DFT-LDA predicts that Pt2SnSe6 [P-3m1] has a near-Fermi-level density of states (DOS, window half-width ≈ 0.2 eV) of 0.135 states/eV per atom.

When unstrained FeNi (alloy, Fm-3m) is measured, the ordered moment is 2.6 μB (for Fe, neutron diffuse scattering). GGA-PBE gives FeNi [P4/mmm] (on the lattice of FePd) a near-Fermi-level density of states (DOS, window half-width ≈ 0.2 eV) of 0.826 states/eV per atom, a degree of spin polarisation around EF of -54.70 % and a largest on-site spin moment of 2.837 Bohr magnetons.